With GGA-PBEsol, we obtain for In<sub>2</sub>Al<sub>6</sub>AsPSb<sub>6</sub> in Cm ((001) in-plane biaxial strain of -3%) a total energy per atom referenced to zero strain of 19.05 meV per atom and a ⟨σ<sub>∥</sub>⟩ (tension positive) of -3.642 GPa.
With HSEsol, we obtain for intermetallic ZnTaNi<sub>2</sub> in P4/mmm a lowest zone-center optical phonon frequency (negative if imaginary) of 128.1 1/cm.
Calculations on intermetallic Fe<sub>3</sub>Pt<sub>4</sub>Cu in P4/mmm with EAM (force field) yield an incompressibility of 209 GPa.
Calculations on HfZr<sub>5</sub>GaSb<sub>2</sub> (hafnium zirconium gallium antimonide) in Amm2 with PET-OMAD-S (machine-learned potential) yield an average volume per atom of 21 Å^3/atom.
Calculations on SrCaSnPbTe<sub>4</sub> in P2/m with MVS yield a calculated E<sub>g</sub>^dir of 1.887 eV.
Calculations on Co<sub>4</sub>ZnSi<sub>3</sub> (cobalt zinc silicide) in R3 with GGA-PBEsol yield a DOS within ~0.2 eV of E<sub>F</sub> of 0.665 states/eV per atom, a spin polarization near E<sub>F</sub> of -18.77 % and a maximum local spin moment of 0.441 μB.
Calculations on Li<sub>6</sub>AsP in P-6m2 with WC yield an isotropic shear modulus μ (Hill approximation) of 30.74 GPa, an aggregate Young's modulus Y (VRH) of 71.58 GPa, an elastic stiffness c11 of 88.25 GPa, an elastic stiffness c12 of 20.92 GPa and an elastic stiffness c13 of 2.39 GPa.
Calculations on Ti<sub>2</sub>Ta<sub>2</sub>Cr<sub>2</sub>C<sub>3</sub> (titanium tantalum chromium carbide) in C2/m (keeping the Ti<sub>2</sub>Ta<sub>2</sub>Nb<sub>2</sub>C<sub>3</sub> lattice) with r²SCAN yield a DOS within ~0.2 eV of E<sub>F</sub> of 0.487 states/eV per atom.
Calculations on intermetallic ZrHfCu in P4/mmm with WC (remark: doubtful: it includes the strain energy of another functional's geometry) yield a structural energy difference relative to the P4/nmm form of 0.07 meV per atom.
Calculations on C in C2/m with r²SCAN yield a lattice parameter a of 7.045 Å, a unit-cell edge length b of 2.515 Å, a c of 4.283 Å, a mass density of 3.273 g/cm^3, a mean NN distance of 1.520 Å and an angle between the a and c axes of the conventional cell of 105.4 degrees. Measurements on C (phase not stated) find a density of 3.52 g/cm³ (denser of two forms listed).
With r²SCAN, we obtain for Cr8Ni in I4/mmm a mass density of 7.751 g/cm^3, a mean NN distance of 2.415 Å, a lattice parameter a of 8.443 Å, a c of 2.853 Å and a first-shell ⟨d⟩ at the Cr site of 2.546 Å.
With evGW0@r2SCAN, we obtain for Rb<sub>2</sub>HgSe<sub>2</sub> (rubidium mercury selenide) in C2/m (keeping the Cs<sub>2</sub>HgSe<sub>2</sub> lattice) a calculated E<sub>g</sub>^dir of 3.474 eV.
With GGA-PBEsol, we obtain for Sr<sub>2</sub>NiSeO<sub>6</sub> in I4/m (keeping the Sr<sub>2</sub>NiTeO<sub>6</sub> lattice) a magnetization M of 0.2 Bohr magnetons per atom.
Calculations on InAl<sub>3</sub>STe<sub>5</sub> in Cm with HSE06 yield a calculated E<sub>g</sub>^dir of 1.527 eV and a harmonic average of the effective mass of holes over crystal directions of 0.622 mₑ.
Calculations on InF<sub>3</sub> (indium fluoride) in R-3c ((0001) in-plane biaxial strain of +0.75%) with GGA-PBEsol yield an average volume per atom of 15 Å^3/atom. In the lab, unstrained InF3 (R-3c) shows a volume of 15.19 Å³/atom (diffraction).
With LDA, we obtain for Cu<sub>2</sub>InAlO<sub>4</sub> (copper indium aluminum oxide) in P2/m (4.5 GPa) a calculated E<sub>g</sub>^dir of 1.260 eV.
With rSCAN, we obtain for SnZrO<sub>3</sub> (tin zirconium oxide) in P4mm an average volume per atom of 14 Å^3/atom.
With rev-vdW-DF2, we obtain for an ultrathin sheet of SnS<sub>2</sub> (tin sulfide) an average in-plane Young's modulus of the sheet of 66.44 N/m.
Calculations on Sr2CrTaO6 in P4/mbm with GGA-PBEsol (remark: not the ground state) yield an average volume per atom of 12 Å^3/atom.
Calculations on AgFeSnSe4 in Imma (-1% biaxial strain in the (001) plane) with GGA-PBEsol yield a magnetization M of 0.1 Bohr magnetons per atom.
With revTPSS, we obtain for Mg4S2SeTe in P-4m2 an effective mass of electrons of 0.26 mₑ.
With r²SCAN, we obtain for Lu<sub>2</sub>Rh<sub>5</sub>B<sub>4</sub> (lutetium rhodium boride) in Fmmm a DOS within ~0.4 eV of E<sub>F</sub> of 0.294 states/eV per atom.
Calculations on intermetallic Co<sub>4</sub>AgFe in Pmm2 with HSE06 yield a magnetization M of 1.8 Bohr magnetons per atom.
Calculations on an ultrathin sheet of MgC<sub>12</sub> (magnesium carbide) with GGA-PBEsol yield a vacuum work function of 3.4 eV.
Calculations on BaSrLuFeO<sub>6</sub> in F-43m with MACE-MPA-0 (machine-learned potential) yield an isotropic shear modulus μ (Hill approximation) of 62.22 GPa, an aggregate Young's modulus Y (VRH) of 159.4 GPa, an elastic stiffness c11 of 208.2 GPa, an elastic stiffness c12 of 78.05 GPa, an elastic stiffness c44 of 60.39 GPa and a VRH Poisson's ratio of 0.281.
With rev-vdW-DF2, we obtain for Se in C2221 a harmonic average of the effective mass of holes over crystal directions of 0.769 mₑ. Measurements on Se (trigonal, P3121) find a hole mass of 1.4 m_e (density-of-states).
Calculations on La4AgZn2Al in C2/m (C2/m order) with GGA-PBEsol yield an average volume per atom of 26 Å^3/atom.
With SevenNet-0 (machine-learned potential), we obtain for intermetallic TiPdAu<sub>6</sub> in C2/m (uniaxially strained by -2% along [100]) an average volume per atom of 17 Å^3/atom.
With GGA-PBEsol, we obtain for intermetallic Ta<sub>2</sub>IrNi<sub>8</sub> in C2/m a DOS within ~0.4 eV of E<sub>F</sub> of 1.018 states/eV per atom, an isotropic shear modulus μ (Hill approximation) of 95.44 GPa, an aggregate Young's modulus Y (VRH) of 253.8 GPa, a VRH Poisson's ratio of 0.330, a polycrystalline longitudinal sound velocity of 5.379 km s⁻¹ and a polycrystalline transverse sound velocity of 2.712 km s⁻¹.
With PET-OMAD-S (machine-learned potential), we obtain for Cs6BiSbSe6 in R3m an elastic stiffness c44 of 7.19 GPa, a VRH Poisson's ratio of 0.281, a polycrystalline longitudinal sound velocity of 2.029 km s⁻¹, a polycrystalline transverse sound velocity of 1.121 km s⁻¹ and a θ<sub>D</sub> from the mean sound velocity of 109.4 K.
Calculations on RbFeGaF<sub>6</sub> (rubidium iron gallium fluoride) in P312 (shear strain of +2.4% between the [0001] and [1-100] directions) with mTASK (remark: doubtful: the cells may differ in a second way, such as a distortion that only some of them made, so their differences needn't come from the stated change) yield a calculated energy gap of 2.2 eV.
Calculations on Ti3WCu3 in R3m with EAM (force field) yield an incompressibility of 113 GPa.